Calculated properties

With HSE06+D3, we obtain for rock-salt CoO (Fm-3m) a volume of 10 Å³ per atom. Experiment gives it a volume of 9.65 Å³/atom (diffraction).
Calculations on MnFeF6 (P21/c) with r2SCAN+U yield a volume of 13 Å³ per atom.
Calculations on hexagonal Rh3SmB2 (P6/mmm) with r²SCAN yield a volume of 13 Å³ per atom. In the lab, Rh3SmB2 (P6/mmm) shows a volume of 13.25 Å³/atom (diffraction).
With r²SCAN, we obtain for hexagonal BeMn3V3Si2 (P-62m) a volume of 13 Å³ per atom.